{"compound": "cubic Laves phase TiCr2", "system": "-1.5% (001) biaxial strain", "method": "PBEsol", "remark": "without LO-TO splitting", "highest optical phonon frequency at Γ [cm-1]": 436}
{"compound": "cubic LaH2", "system": "+1% (110) biaxial strain", "method": "r²SCAN", "cell volume per atom [Å^3/atom]": 15.4, "experimental value": "unstrained LaH2 (Fm-3m): volume = 15.00 Å³/atom (diffraction)"}
{"compound": "rhombohedral BaSrS2O8", "space_group": "R-3", "method": "PBEsol", "remark": "without LO-TO splitting", "highest optical phonon frequency at Γ [cm-1]": 1145}
{"compound": "orthorhombic AuHg2BSe2S2", "space_group": "Pmn2_1", "method": "r²SCAN", "remark": "without LO-TO splitting", "highest optical phonon frequency at Γ [cm-1]": 655}
{"compound": "orthorhombic HCdOF", "space_group": "Pnma", "method": "AM05", "formation energy per atom [eV per atom]": -1.54}
{"compound": "tetragonal Ca3Sc2O6 (calcium scandium oxide)", "space_group": "I4/mmm", "system": "under 6 GPa pressure", "method": "r2SCAN+SOC", "cell volume per atom [Å^3/atom]": 13.1}
{"compound": "monoclinic Y4CSeS2", "space_group": "P2/m", "method": "MS-PBEl", "cell volume per atom [Å^3/atom]": 21.1}
{"compound": "trigonal GaAlSb2 (gallium aluminum antimonide)", "space_group": "P3m1", "system": "-1% strain applied along the [0001] axis", "method": "PBEsol", "cell volume per atom [Å^3/atom]": 28.6}
{"compound": "orthorhombic intermetallic YNiAl2", "space_group": "Cmcm", "method": "PBEsol", "electron-phonon coupling constant λ": 0.258, "electron mean free path λ (300 K) [nm]": 8.306}
{"compound": "tetragonal MnNi2SnN (manganese nickel tin nitride)", "space_group": "P4/mmm", "method": "PBEsol+SOC", "magnetization M [μB/atom]": 0.45}
{"compound": "monoclinic As2Se3", "space_group": "P2_1/c", "method": "TASK", "calculated VBM–CBM gap [eV]": 2.02, "experimental value": "optical gap = 2.0 eV (monoclinic, single crystal, 10 K, direct-transition fit to absorption edge)"}
{"compound": "tetragonal AgSb3 (silver antimonide)", "space_group": "P4/mmm", "system": "cell parameters taken from AgIn3", "method": "PBEsol", "calculated VBM–CBM gap [eV]": 0.00}
{"compound": "InN", "space_group": "P-6m2", "method": "r2SCAN+rVV10", "calculated VBM–CBM gap [eV]": 0.00, "experimental value": "InN (P63mc): band gap = 0.7 eV (approximate)"}
{"compound": "cubic intermetallic W6PtAg", "space_group": "Pm-3", "method": "mBEEF", "N(E) within ~0.2 eV of E_F [states/eV per atom]": 0.873}
{"compound": "orthorhombic MgCdSeS", "space_group": "Pmm2", "system": "-2.25% (001) biaxial strain", "method": "rVV10", "lowest ω_opt(Γ) (< 0 if imaginary) [cm-1]": 26.13}
{"compound": "tetragonal PtPd2Si2 (platinum palladium silicide)", "space_group": "P4/mbm", "method": "HSE06", "N(E) within ~0.2 eV of E_F [states/eV per atom]": 0.124}
{"compound": "orthorhombic Zr2O (zirconium oxide)", "space_group": "Pnnm", "method": "PBEsol", "cell volume per atom [Å^3/atom]": 15.4}
{"compound": "ScLu3Zr2", "space_group": "P-62m", "method": "MS-B86bl", "remark": "doubtful: it includes the strain energy of another functional's geometry", "formation energy per atom [eV per atom]": 0.03}
{"compound": "tetragonal intermetallic HfTaIn4", "space_group": "P4/mmm", "system": "+2% (001) biaxial strain", "method": "HISS+SOC", "calculated VBM–CBM gap [eV]": 0.00}
{"compound": "orthorhombic Co2MnNiB2 (cobalt manganese nickel boride)", "space_group": "Fmm2", "method": "AM05", "magnetization M [μB/atom]": 0.85}
{"compound": "rhombohedral LiLaO2 (lithium lanthanum oxide)", "space_group": "R-3m", "method": "PET-MAD-S 1.6 (machine-learned potential)", "remark": "without LO-TO splitting", "highest optical phonon frequency at Γ [cm-1]": 765}
{"compound": "trigonal K2CuIrH6 (potassium copper iridium hydride)", "space_group": "P-3m1", "system": "+0.5% (0001) biaxial strain", "method": "PBEsol+SOC", "cell volume per atom [Å^3/atom]": 13.8}
{"compound": "trigonal CrTiSi2C4", "space_group": "P3m1", "method": "r²SCAN", "density ρ [g cm⁻³]": 3.768, "average nearest-neighbor distance [Å]": 1.908, "lattice parameter a [Å]": 3.159, "unit cell dimension c [Å]": 10.40, "Cr-site bond length averaged over the 4 nearest neighbours [Å]": 1.942}
{"compound": "monoclinic Pb3Se2Te", "space_group": "P2_1/m", "method": "r²SCAN", "remark": "without LO-TO splitting", "highest optical phonon frequency at Γ [cm-1]": 141}